First-principles data

According to rMS-RPBEl, the (11-20) surface of AgGaTe2 (#160) (slab thickness = 6.7 Å) (remark: doubtful: it includes the strain energy of another functional's geometry) has a γ_surf of 0.09 J m-2. According to HSE06 hybrid DFT, the (100) surface of Ga2Pt7Sn (#139) (slab thickness = 6.1 Å) has a D(E) averaged from about 0.2 eV below to about 0.2 eV above E_F of 0.349 states/eV per atom. At the r2SCAN meta-GGA level, a Cl-on-Se substitution (next to 1 Nb and 2 Ti) in a sheet of Nb2Se6Ti (1-in-18 replacement) (remark: doubtful) shows a ΔE_sub of -1.44 eV. According to r2SCAN meta-GGA, RhCoPt2 (R-3m) has a D(E) averaged from about 0.2 eV below to about 0.2 eV above E_F of 1.129 states/eV per atom, an average Fermi velocity of 3.796 10⁵ m/s, a spin polarisation in the vicinity of the Fermi level of -24.10 % and a largest atomic spin magnetic moment of 2.156 Bohr magnetons. At the r2SCAN meta-GGA level, a thin (001)-oriented layer of LaRuSn (slab thickness of about 10 Å, surface indexed in the ordered cell) shows a work function φ of 2.78 eV. According to DFT (PBEsol), the (110) surface of Ca3SnSe4 (P4/mmm) (11.8 Å film) has a γ_surf of 0.38 J m-2. According to N12, a (101) film of Ta3WRu2 (about 9 Å thick ({310} on the underlying cubic axes), with Pt for the outermost Ru) has a D(E) averaged from about 0.2 eV below to about 0.2 eV above E_F of 0.858 states/eV per atom. At the r2SCAN meta-GGA level, AsIn4N2P (#156) shows a D(E) averaged from about 0.4 eV below to about 0.4 eV above E_F of 0.084 states/eV per atom. At the HSE06 hybrid DFT level, the (110) surface of NTa (#109) (slab thickness = 9.2 Å) shows a CBM depth below vacuum of 2.39 eV. At the HSE06 hybrid DFT level, an Al-on-Sn substitution in Ge2Si2Sn (#2) (1-in-6 replacement) shows a computed widest DOS gap near the Fermi level E_F of 0.603 eV and a computed highest occupied to lowest unoccupied eigenvalue gap of 0.000 eV. At the PET-OMat-S (machine-learned potential) level, a Sb-on-Sn substitution in GeO5SnSr (#15) (1-in-4 replacement) shows a ΔE_sub of 1.35 eV. According to r2SCAN meta-GGA, the (0001) surface of Co3Ni3Pt (#176) (slab thickness = 4.1 Å) has a mean nearest-neighbor separation of 2.433 Å, a vertical distance between the film's topmost and bottommost nuclei of 2.404 Å and a min. internuclear distance of 2.404 Å. According to WC, an Al-on-Y substitution in AuO2Y (#194) (1-in-8 replacement) has a ΔE_sub of 2.74 eV. According to r2SCAN meta-GGA, the (101) surface of CaRhSi (P4/nmm) (14.0 Å film) has a work function φ of 4.24 eV. At the rMS-RPBEl level, a Cu-on-Ir substitution in NiAs-type IrSb (1-in-24 replacement) (remark: doubtful: it includes the strain energy of another functional's geometry) shows a ΔE_sub of 0.07 eV. According to DFT-LDA, Cu8Ti (#139) (remark: doubtful: it includes the strain energy of another functional's geometry) has a formation energy of 0.03 eV/atom. At the DFT (PBEsol) level, CaNi4Si2 (#136) shows a K_0 of 154 GPa. At the DFT (PBEsol) level, the (001) surface of SrLa2SnO6 (P21/c) (6.0 Å film) shows an IP of 5.36 eV. According to HSE06 hybrid DFT, InMnTi2 (#123) (remark: doubtful: it includes the strain energy of another functional's geometry) has a formation energy of 0.08 eV/atom. According to vdW-DF2, the (10-10) surface of Ba2F6Mg (#164) (slab thickness = 19.9 Å) has an IP of 6.31 eV. At the HSE06 hybrid DFT level, the (100) surface of Hf8Si (I4/mmm) (18.6 Å film) shows a computed bandgap of 0.00 eV. At the HSEsol level, hexagonal perovskite Cl3CsV (remark: not the ground state) shows a largest atomic spin magnetic moment of 2.638 Bohr magnetons. Experimentally, it has an ordered moment of 1.97 μB (for V, neutron diffraction). At the HSE06 hybrid DFT level, the (11-20) surface of Al2As5B2In (#160) (slab thickness = 3.8 Å) shows a CBM depth below vacuum of 3.77 eV. At the HISS level, a free-standing 2D crystal of Cr2MnO8 (#147) (2L) shows a largest atomic spin magnetic moment of 2.715 Bohr magnetons.